Task: estimate the PBEsol result for the (10-10) surface plane of nickel zinc germanide (Ni2Zn2Ge) [P-3m1, no. 164] (slab thickness = 10.2 Å).
Answer: surface energy 1.81 J/m²

Task: estimate the r2SCAN result for Al_Ge (q = 0) in barium lanthanum aluminum germanide (BaLaAl2Ge2) [P-3m1, no. 164] (54 atoms per supercell) (remark: doubtful: the cells may differ in a second way, such as a distortion that only some of them made, so their differences needn't come from the stated change).
Answer: largest shift of a host atom 0.172 Å

Q: What does MGGAC give for the Ni-In-Sn compound Ni2InSn [Pmm2, no. 25]?
A: The density of states within about 0.4 eV of the Fermi level is 0.472 states/eV per atom.

Task: estimate the HSE06 result for RbSbS2 [P-1, no. 2].
Answer: volume 31.3 Å³ per atom
In the lab, RbSbS2 (P1) shows a volume of 29.52 Å³/atom (diffraction).